Calculated properties

HfZr2S2Te4 (#8), (001) plane strained biaxially by +2.4%, remaining dimensions unchanged
functional: rev-vdW-DF2
mean density of states in a window of roughly ±0.2 eV centred on EF: 0.208 states/eV per atom
total energy per atom referenced to zero strain: 8.966 meV per atom
half-trace of the in-plane stress tensor (compression negative): 2.163 GPa

Mn2CoPtNi2 (#99)
functional: PET-OMat-S (machine-learned potential)
remark: without LO-TO splitting
ω_max(Γ): 254 cm^-1

KNaZn3O4 (Cm), +2.25% biaxial strain in the (001) plane
functional: r²SCAN
effective mass of electrons: 0.29 m₀

ZnY2SnN4 (I-42m)
functional: GGA-PBEsol
mass density: 5.580 g/cm^3
nearest-neighbor distance averaged over all atoms: 2.128 Å
unit-cell edge length a: 5.052 Å
cell parameter along the c axis: 9.745 Å
mean bond length between the Sn site and its 4 nearest neighbours: 2.092 Å

Bi2O2S (#58), P = 1.5 GPa
functional: HSE
remark: doubtful: the cell's symmetry or starting geometry may have kept it from a lower structure
unit-cell edge length a: 3.805 Å
b-axis lattice constant: 11.89 Å
cell parameter along the c axis: 3.806 Å
mass density: 9.297 g/cm^3
nearest-neighbor distance averaged over all atoms: 2.467 Å
minimum first-shell distance around S: 3.182 Å
experiment: Bi2O2S (Pnnm): a = 3.874 Å (X-ray diffraction, on the paper's own axes)

SnTiBr6 (#225)
functional: r²SCAN
mass density: 3.351 g/cm^3
nearest-neighbor distance averaged over all atoms: 2.565 Å
unit-cell edge length a: 10.86 Å
mean distance between the Br site and its first-shell neighbors: 2.515 Å

HgAsSb (#156), (0001) plane strained biaxially by +2%, remaining dimensions unchanged
functional: HSE
remark: doubtful: a control may not isolate what it is meant to, or may not be quite as described
total energy per atom referenced to zero strain: 3.075 meV per atom
half-trace of the in-plane stress tensor (compression negative): 0.162 GPa

Ni3Co (#194), biaxial ε∥ = +2.4%, (0001) plane
functional: HISS
remark: doubtful: the run may have ended in a false, metastable or unconverged electronic or spin state
magnetic moment per atom: 1.10 μB per atom
experiment: unstrained Co0.25Ni0.75 (alloy, fcc, Fm-3m): saturation moment per atom = 0.876 μB (298 K)

B31 RhGe, applied [010]–[001] shear of +2.25%
functional: DFT-LDA
mean density of states in a window of roughly ±0.2 eV centred on EF: 0.481 states/eV per atom

TiTa2SiC4 (R3m)
functional: RPA@r2SCAN
formation enthalpy: -0.40 eV atom⁻¹

Al8PAs3Sb4 (#5), uniaxial strain ∥ [010]: -0.75%
functional: HSE06@PBE
calculated minimum direct band gap: 1.742 eV

TiNb5Ge3 (R3)
functional: vdW-DF2
calculated band gap: 0.00 eV

BaLuTe2F (#123)
functional: r²SCAN
atomic volume: 30.7 Å3/atom

Fe2CrMn (Fm-3m)
functional: MACE-MPA-0 (machine-learned potential)
compression modulus: 115 GPa

Hf3Al (#223), lattice fixed to that of Nb3Al
functional: HSE
Poisson's ratio (Voigt–Reuss–Hill average): 0.326
longitudinal wave speed cL in a polycrystal: 4.792 km s⁻¹
vt (polycrystal): 2.437 km s⁻¹
θD from elastic constants: 314.8 K

NaBaCoH6 (#216), applied [110]–[001] shear of +3.38%
functional: vdW-DF2
total energy per atom referenced to zero strain: 0.469 meV per atom
tangential stress: 0.340 GPa